Crystal & Symmetry & System & Method & Remark & Result & measured \\
\hline
Sn$_4$S$_7$Se & Pm, no. 6 & Sb$_\text{Sn}$ (site 4 of 4), site fraction 1/8 & r²SCAN+rVV10 & doubtful: the moment doesn't fit the electron count, so bands are partly filled on this k-mesh & total magnetic moment per cell 0.556 μ_B; maximum spin magnetic moment on a single atom 0.092 μ_B & - \\
zincblende AlP & F$\bar{4}$3m, no. 216 & - & HSE06 & - & calculated band gap 2.39 eV & band gap = 2.45 eV (300 K, indirect absorption edge) \\
NiAs-type NiTe & P63/mmc & - & LDA & - & density of states within about 0.2 eV of the Fermi energy 0.572 states/eV per atom & - \\
CaMnSi & P4/nmm & (100) surface, 7.9 Å film & LDA & - & density of states within about 0.2 eV of the Fermi energy 0.631 states/eV per atom; degree of spin polarisation around E$_F$ 2.07 %; maximum spin magnetic moment on a single atom 2.989 μ_B & - \\
ZnS & Imm2 & neutral Zn vacancy, under +0.75% of biaxial strain in the (110) plane, 32-atom cell & PBEsol & - & average outward displacement of the defect's nearest neighbors -0.062 angstrom; maximum displacement of a host atom from its unrelaxed position 0.070 angstrom & - \\
In2Ga3AlAsP5 & Cm & - & GFN1-xTB (tight binding) & - & v$_t$ (polycrystal) 2.834 km s⁻¹; Debye temperature (elastic) 329.9 K & - \\
Sc$_3$In$_2$N$_5$ & R$\bar{3}$m, no. 166 & Vac$_\text{Sc}^{0}$ (site 1 of 2), vs. pure elements, 30 atoms/cell & PBEsol & - & E$_f$ 9.14 eV & - \\
TaSi$_4$C$_5$ & P3m1, no. 156 & - & PBEsol & - & density of states within about 0.4 eV of the Fermi energy 0.223 states/eV per atom & - \\
SnGe$_4$STe$_4$ & Cm, no. 8 & - & HSE06@PBE & doubtful: the k-points may have missed a band edge, or a crossing of bands & calculated largest energy gap near the Fermi level 1.062 eV; calculated energy of the lowest unoccupied state relative to the highest occupied state 1.062 eV & - \\
CaCN$_2$ & R$\bar{3}$m, no. 166 & Cu$_\text{i}^{0}$, cell size N$_{atoms}$ = 52 & LDA & - & total magnetic moment per cell 0.998 μ_B; maximum spin magnetic moment on a single atom 0.035 μ_B & - \\
defect chalcopyrite ZnGa$_2$S$_4$ & - & Vac$_\text{S}^{0}$, cell size N$_{atoms}$ = 35 & HSE06@PBE & - & calculated largest energy gap near the Fermi level 3.173 eV; calculated energy of the lowest unoccupied state relative to the highest occupied state 3.173 eV & - \\
AuCuSn$_2$ & P$\bar{6}$m2, no. 187 & - & r2SCAN & - & density of states within about 0.2 eV of the Fermi energy 0.322 states/eV per atom & - \\